orthorhombic FeInS3 (space group Cmcm)
functional: r2SCAN meta-GGA
density ρ: 4.33 g/cc
E_coh per atom: 3.77 eV atom⁻¹

cubic RhPSe (space group P213)
functional: a learned potential, quasi-harmonic to first order, on a structure that the potential relaxed and DFT didn't
average linear thermal expansion coefficient at 300 K (machine-learning potential): 6.1 ppm/K
mean αL (ML potential, 300–1000 K): 6.7 ppm/K
Grüneisen parameter γ at 300 K (MLIP): 1.37
αV KT (300 K, ML potential): 3.06 MPa/K
αa(300 K) from a machine-learned interatomic potential: 6.1 ppm/K
b-axis CTE at 300 K (ML potential): 6.1 ppm/K

monoclinic Al2(CN2)3 (space group C2/m)
functional: r2SCAN meta-GGA
ΔHf: -0.50 eV atom⁻¹

tetragonal MnTiWO6 (space group P42nm)
functional: r²SCAN+U
ΔHf: -2.55 eV atom⁻¹

trigonal Ra2TeF2 (space group P-3m1)
functional: r²SCANh
net magnetization: 0.00 μ_B/atom

tetragonal Ra2HfWO6 (space group P4/mbm)
functional: r²SCAN+U
site magnetic moment (max.): 0.89 μB
saturation magnetisation μ_0M_s: 0.00 T
energy advantage of parallel spin alignment over the best alternative arrangement: -86.7 meV per magnetic atom

CsCuHfTe2Se (space group Cmcm)
functional: r2SCAN meta-GGA
bulk modulus B0: 31 GPa

orthorhombic B2O3 (diboron trioxide) (space group Pbcn), spin polarisation off
functional: r2SCAN meta-GGA
ΔHf: -2.52 eV atom⁻¹
observed: B2O3 (amorphous): formation enthalpy = -1254.5 kJ/mol, or -2.6005 eV/atom (298 K)

cubic TlAcTe2 (space group Fm-3m)
functional: optB88-vdW
ΔHf: -1.11 eV atom⁻¹

NiCr2O6 (space group P42/mnm)
functional: r2SCAN meta-GGA
site magnetic moment (max.): 1.57 μB
saturation magnetisation μ_0M_s: 0.56 T
absolute value of the spin polarization at EF: 100 %
energy advantage of parallel spin alignment over the best alternative arrangement: 9 meV per magnetic atom

orthorhombic CdSiN2 (space group Pna21)
functional: r2SCAN meta-GGA
atomic volume: 11.8 Å3/atom

orthorhombic RbInBr2 (space group Pnma)
functional: G0W0@r²SCAN, before the exciton
computed G₀W₀ quasiparticle gap (excitonic effects neglected): 4.63 eV

Li5CrBr8 (space group Cmmm)
functional: r2SCAN meta-GGA
density ρ: 3.73 g/cc
formation energy with respect to competing phases: 5 meV/atom
E_coh per atom: 3.12 eV atom⁻¹

orthorhombic Ce2Rh3Ge5 (space group Ibam)
functional: r2SCAN meta-GGA
remark: the magnetic order is undecided
net magnetization: 0.03 μ_B/atom

trigonal RbBe2AlF8 (space group P-3)
functional: r2SCAN meta-GGA
density ρ: 2.91 g/cc
formation energy with respect to competing phases: -1 meV/atom
E_coh per atom: 5.14 eV atom⁻¹

ilmenite-type NiMnO3
functional: a Pourbaix diagram (r²SCAN+U, with tabulated energies of ions and oxides)
maximum percentage of non-O, non-H atoms lost to dissolution or gas evolution at pH 0 from 1.23 to 1.8 V: 100 %
volume ratio of oxygen-containing solid products to the parent phase at its least stable potential between 1.23 and 1.8 V at pH 0: 0.0
worst-case Pourbaix instability (pH = 0, E = 1.23 to 1.8 V): 0.30 eV atom⁻¹

triclinic GaRuCl7 (space group P-1)
functional: r²SCAN+rVV10
site magnetic moment (max.): 1.13 μB
saturation magnetisation μ_0M_s: 0.00 T
energy advantage of parallel spin alignment over the best alternative arrangement: -3 meV per magnetic atom

monoclinic K2PdO3 (space group C2/m)
functional: DFT (PBE)
density ρ: 4.40 g/cc
formation energy with respect to competing phases: 114 meV/atom
E_coh per atom: 3.35 eV atom⁻¹
observed: K2PdO3 (orthorhombic): density = 3.6 g/cm³ (single crystal, X-ray density, X-ray diffraction)

orthorhombic NbNiIr (space group Imm2)
functional: r2SCAN meta-GGA
computed VBM–CBM gap: 0.00 eV

orthorhombic GaAlP2 (space group Pmn21)
functional: r²SCANh
ΔHf: -0.57 eV atom⁻¹

tetragonal Cu2WSe4 (copper tungsten selenide) (space group I-42m)
functional: HSE06 hybrid DFT
computed VBM–CBM gap: 1.94 eV

monoclinic ZnMnPN3 (space group Cc)
functional: r²SCAN+rVV10
site magnetic moment (max.): 3.85 μB
saturation magnetisation μ_0M_s: 0.00 T
energy advantage of parallel spin alignment over the best alternative arrangement: -141.6 meV per magnetic atom

rhombohedral Ba2Pd12In5 (space group R-3m)
functional: r2SCAN meta-GGA
bulk modulus B0: 99 GPa

monoclinic La2HfO5 (space group C2/c)
functional: DFT (PBE)
density ρ: 7.20 g/cc
formation energy with respect to competing phases: 48 meV/atom
E_coh per atom: 7.26 eV atom⁻¹

orthorhombic SiHCl3 (space group Pnma)
functional: r²SCAN+D4
density ρ: 1.77 g/cc
formation energy with respect to competing phases: -6 meV/atom

triclinic CrV3Se3S (space group P1)
functional: r2SCAN meta-GGA
site magnetic moment (max.): 3.40 μB
saturation magnetisation μ_0M_s: 0.00 T

tetragonal CaCdSiS4 (space group I-4)
functional: r2SCAN meta-GGA
computed VBM–CBM gap: 3.62 eV

pyrite-type PtBi2 (space group Pa-3)
functional: DFT (PBE)
ΔHf: -0.23 eV atom⁻¹

triclinic CsOH·4H2O (space group P1)
functional: r²SCAN+rVV10
computed VBM–CBM gap: 5.26 eV

tetragonal Ba2Pt2Zn (space group I4/mmm)
functional: r2SCAN meta-GGA
atomic volume: 31.9 Å3/atom

hexagonal MgNiP (space group P-6m2)
functional: r2SCAN meta-GGA
ΔHf: -0.62 eV atom⁻¹

triclinic K9Rh2O9 (space group P1)
functional: r2SCAN meta-GGA
remark: the magnetic order is undecided
site magnetic moment (max.): 1.33 μB
saturation magnetisation μ_0M_s: 0.00 T
energy advantage of parallel spin alignment over the best alternative arrangement: -1 meV per magnetic atom